First-principles data

PBEsol run on W5Ag3 (No. 71), (100) slab, film thickness 8.3 Å finished: WF = 4.29 eV
LDA run on NbVP (No. 157), neutral niobium-site vacancy, supercell size: 27 atoms finished: density of electronic states g(E) within roughly 0.4 eV on either side of the Fermi level = 0.798 states/eV per atom
BLYP run on Pt4CuSe8 (No. 166) finished: density of electronic states g(E) within roughly 0.4 eV on either side of the Fermi level = 0.271 states/eV per atom
r2SCAN+rVV10 run on TeAsCl (P63mc), sheet, 1 layer finished: hole conductivity effective mass (directional harmonic mean) = 0.850 m_0
optB88-vdW run on Pd5Zn4Al (No. 123), (110) slab, film thickness 6.6 Å (remark: doubtful: it includes the strain energy of another functional's geometry) finished: specific surface energy = 1.42 J/m^2
PBEsol run on HfPdNi (No. 107), (110) slab, film thickness 4.6 Å finished: density of electronic states g(E) within roughly 0.2 eV on either side of the Fermi level = 0.696 states/eV per atom
HSE06 run on NpAs2 (P4/nmm), neutral As vacancy (8-fold site), 24-atom cell, As-rich (remark: doubtful: it includes the strain energy of another functional's geometry) finished: formation energy = 1.15 eV
PBEsol run on CaZn2P2 (No. 164), (10-11) slab, film thickness 9.2 Å finished: ionization potential = 4.83 eV; vs measured: CaZn2P2 (P-3m1): ionisation energy = 5 eV (powder, photoelectron yield spectroscopy)
HISS run on Al2InAs3 (No. 36) finished: hole conductivity effective mass (directional harmonic mean) = 0.276 m_0, enthalpy of mixing ΔH_mix from the P63mc end members InAs and AlAs = -0.421 meV atom⁻¹
PBEsol run on CaF2-type platinum dialuminide finished: density of electronic states g(E) within roughly 0.4 eV on either side of the Fermi level = 0.388 states/eV per atom
r2SCAN run on Y2Hf3Zn2 (No. 160), aluminum incorporated on the zinc sublattice (next to 4 Hf, 4 Y and 3 Zn), 1/8 substitution finished: density of electronic states g(E) within roughly 0.4 eV on either side of the Fermi level = 0.660 states/eV per atom
HSE06 run on Y6ScGaN8 (No. 166), sulfur incorporated on the nitrogen sublattice (site 2 of 4), 1/24 substitution (remark: doubtful: it includes the strain energy of another functional's geometry) finished: substitution energy E_sub = 0.42 eV
MACE-MPA-0 (machine-learned potential) run on SrCuGaSi2 (I-4m2), (100) surface, 4.3 Å film finished: specific surface energy = 0.76 J/m^2
HISS run on AgCuAl4 (No. 156) (remark: doubtful) finished: density of electronic states g(E) within roughly 0.2 eV on either side of the Fermi level = 0.263 states/eV per atom
r2SCAN run on K2NaBP2 (C2/m) finished: computed band gap = 2.14 eV
rVV10 run on WVS2Se2 (No. 6), neutral sulfur self-interstitial, supercell size: 24 atoms finished: density of electronic states g(E) within roughly 0.4 eV on either side of the Fermi level = 0.399 states/eV per atom, electron spin polarization in an energy window around EF = -4.32 %, net μ_spin per cell = 1.299 Bohr magnetons, maximum spin magnetic moment on a single atom = 0.312 Bohr magnetons
r2SCAN run on ZnSe (zinc monoselenide) (No. 160), (11-20) slab, film thickness 8.0 Å finished: electron affinity (EA) = 3.49 eV; vs measured: ZnSe (F-43m): electron affinity = 4.09 eV (300 K)
r2SCAN run on Fe3Co2Pt7Ni2 (No. 123) finished: density of electronic states g(E) within roughly 0.4 eV on either side of the Fermi level = 0.822 states/eV per atom, electron spin polarization in an energy window around EF = -60.92 %, G_Hill = 95.74 GPa, isotropic Young's modulus in the Voigt–Reuss–Hill (VRH) scheme = 251.4 GPa, elastic stiffness constant C11 = 407.4 GPa, elastic stiffness constant C12 = 102.5 GPa
HSE06 run on LaYPo2 (P4/mmm) (remark: doubtful: the k-mesh, or the interpolation on it, may be too coarse) finished: density of electronic states g(E) within roughly 0.4 eV on either side of the Fermi level = 0.699 states/eV per atom
LDA (VWN) run on SnO (tin(II) oxide), nitrogen incorporated on the oxygen sublattice in a sheet, doped with 25% nitrogen finished: density of electronic states g(E) within roughly 0.4 eV on either side of the Fermi level = 0.439 states/eV per atom
HSE06 run on GdCrO4 (I41/amd), (110) surface, 7.6 Å film (remark: doubtful: it includes the strain energy of another functional's geometry) finished: specific surface energy = 0.73 J/m^2
optB88-vdW run on MgSc2Au4In, (11-20)-cut slab, ≈12-Å-thick layer, film plane {110} in the underlying cubic frame finished: computed band gap = 0.00 eV
r2SCAN run on Ti2TaFe (No. 139) finished: net magnetic moment μ = 0.12 μB/atom
MACE-MPA-0+D3(BJ) (machine-learned potential) run on In2Sb4Te9 (No. 8) (remark: without LO-TO splitting) finished: highest phonon wavenumber at q = 0 (without LO–TO splitting) = 169 cm-1
SOGGA run on ZrPd14Bi (No. 123), neutral palladium-site vacancy (site 2 of 5), supercell size: 32 atoms finished: density of electronic states g(E) within roughly 0.4 eV on either side of the Fermi level = 1.037 states/eV per atom
r2SCAN run on 2H delafossite silver aluminium oxide, lead incorporated on the aluminum sublattice, 1/8 substitution finished: length of lattice vector a = 2.951 Å, c-axis length = 12.45 Å, average distance from the impurity site to the 6 nearest atoms = 2.152 Å, ΔV_atom/V_atom = 6.747 %
vdW-DF2 run on Cs2Y2S3Te (No. 156), (11-20) slab, film thickness 10.3 Å finished: computed band gap = 1.46 eV
r2SCAN+D3(BJ) run on Sn3S4Se2 (No. 156), antimony incorporated on the selenium sublattice (site 1 of 2), 1/14 substitution finished: length of lattice vector a = 3.715 Å, c-axis length = 18.30 Å, average distance from the impurity site to the 3 nearest atoms = 2.888 Å, ΔV_atom/V_atom = 0.579 %
r2SCAN+rVV10 run on WMo3S4Te4 (No. 25), neutral molybdenum-on-tellurium antisite defect (next to 3 Mo), supercell size: 24 atoms finished: mean outward displacement of first-shell atoms from the defect site = -0.033 Å, max. displacement of host atoms = 0.104 Å
LDA run on V6RhGa (No. 200), silver incorporated on the rhodium sublattice, 1/4 substitution finished: density of electronic states g(E) within roughly 0.4 eV on either side of the Fermi level = 1.212 states/eV per atom
r2SCAN run on PdIn (Pm-3m) finished: density of electronic states g(E) within roughly 0.4 eV on either side of the Fermi level = 0.322 states/eV per atom
PET-OMat-S (machine-learned potential) run on La3Pt2In3 (No. 189), calcium incorporated on the lanthanum sublattice, 1/9 substitution finished: substitution energy E_sub = 0.48 eV